DFT results

In4Sn4Bi (space group I4/mmm, tetragonal) by r2SCAN => volume 28 Å³ per atom
SiO2 (space group C2/m, monoclinic) by r2SCAN => volume 19 Å³ per atom; vs expt.: volume 19.54 Å³/atom (240 K, diffraction)
RbYbSb (space group P4/nmm, tetragonal) by r2SCAN+rVV10 => volume 39 Å³ per atom
La2ZnGa3 (space group Fmmm) by r2SCAN => volume 24 Å³ per atom
Ba2Mg3Pt2 (space group C2/m, monoclinic) by r2SCAN => volume 27 Å³ per atom
Ba2Ag2TeSeF2 (space group P4mm, tetragonal) by r2SCAN => volume 24 Å³ per atom
La6Co2Pt (space group P-31m) by r2SCAN+rVV10 => volume 32 Å³ per atom
LaMg2Ni9 (space group R-3m, rhombohedral) by r2SCAN => volume 13 Å³ per atom